Simulation summary

HISS+SOC predicts that Bi2O2Se (100) (C2/c) (4.1 Å thick film) has a calculated energy band gap of 2.6 eV.
BEEF-vdW gives a neutral Si vacancy (site 2 of 3) in Ti2VSi3 (Amm2) (36-atom cell, from the pure elements) (remark: doubtful: it includes the strain energy of another functional's geometry) a formation enthalpy of 2.0 eV.
LDA predicts that a substitutional arsenic impurity at the selenium site (As_Se) in ordered Cd0.5Zn0.5S0.5Se0.5 (Pmn21) (on 1 of 8 sublattice sites) (remark: doubtful: it includes the strain energy of another functional's geometry) has an energy of substitution of 2.1 eV.
r²SCAN+rVV10 gives a substitutional magnesium impurity at the manganese site (Mg_Mn) (site 1 of 2) in BiInMn2O6 (R3) (on 1 of 8 sublattice sites) a cell spin magnetic moment of 27 μ_B and a maximum atom-resolved spin moment of 3.956 μ_B.
TM predicts that a substitutional lead impurity at the bismuth site (Pb_Bi) in Ti6NbBi (Amm2) (on 1 of 4 sublattice sites) has a near-Fermi-level density of states (DOS, window half-width ≈ 0.4 eV) of 1.232 states/eV per atom.
GAM predicts that a neutral Co-on-Ti antisite in TiCrCo2 (P4/mmm) (32-atom cell, from the pure elements) (remark: doubtful: it includes the strain energy of another functional's geometry) has a formation enthalpy of 1.1 eV.
r²SCAN predicts that a substitutional cobalt impurity at the silicon site (Co_Si) in CrB-type ZrSi (on 1 of 12 sublattice sites) has a lattice constant a of 3.793 angstrom, a b of 9.937 angstrom, a c-axis lattice parameter of 3.743 angstrom, a ⟨d⟩ from the doped site to its 9 NNs of 2.658 angstrom and a relative variation of the volume per atom of 0.086 %.
PBEsol predicts that a substitutional tantalum impurity at the niobium site (Ta_Nb) (site 1 of 3) in Nb3MoAl2C2 (P3m1) (on 1 of 12 sublattice sites) has a near-Fermi-level density of states (DOS, window half-width ≈ 0.4 eV) of 0.386 states/eV per atom.
PBEsol predicts that YWO4 (Cmmm) has a formation energy of -2.7 eV per atom.
PBEsol+SOC gives a (001) film of Y2Sb (~8 Å thick, outermost Y replaced by Sc) an electron work function of 3.1 eV.
In the lab, bulk PbHfO3 (perovskite, Pbam) shows a band gap of 3.4 eV (optical measurement). rev-vdW-DF2 predicts that PbHfO3 (11-20) (R-3) (11.3 Å thick film) has a calculated minimum vertical band gap of 3.343 eV.
EAM (force field) gives TaWMo4 (Cmmm) a bulk modulus K of 268 GPa.
HSE06 predicts that the (110) surface of beta-Co2As2O7 (C2/m) (9.9 Å film) has a specific surface energy of 0.4 J/m2.
HSE06 gives MgZn3Hf4N8 (C2) a mean atomic volume of 14 A^3/atom.
PET-OMat-S (machine-learned potential) predicts that neutral zinc on the palladium site (Zn_Pd) (next to 4 Mo and 8 Pd) in MoPd6Zn (P4/mmm) (32-atom cell, chemical potentials of the pure elements) has a formation enthalpy of -0.1 eV.
PET-MAD-S 1.6 (machine-learned potential) predicts that Sc8Sn2Se3S3 (C2/m) has a formation energy of -1.6 eV per atom.
SOGGA gives the (10-10) surface of Pb4S2SeTe (R-3m) (5.0 Å film) a conduction band minimum below the vacuum level of 3.9 eV.
PBEsol predicts that Cd6MgZnS8 (Pm) has a conduction-band effective mass of 0.14 m_e.
HSE06 predicts that CuCdGaS3 (Cm) has a formation energy of -0.7 eV per atom.
PBEsol predicts that Ti4InN2Se (Amm2) has a near-Fermi-level density of states (DOS, window half-width ≈ 0.4 eV) of 0.520 states/eV per atom.
optPBE-vdW gives Zr4TaN4 (I4/m) (remark: doubtful: it includes the strain energy of another functional's geometry) a formation energy of -1.6 eV per atom.
PBEsol gives AgIn4 (I4/m) a mean atomic volume of 23 A^3/atom.
MACE-MPA-0 (machine-learned potential) gives a neutral iridium monovacancy (v_Ir) in VIr2Co (P4/mmm) (32-atom cell, chemical potentials of the pure elements) a formation enthalpy of 2.7 eV.
HSE06 gives neutral germanium on the silver site (Ge_Ag) (10-fold site) in Ag5Ge2O6 (P-31m) (39 atoms per supercell) a near-Fermi-level density of states (DOS, window half-width ≈ 0.4 eV) of 0.117 states/eV per atom.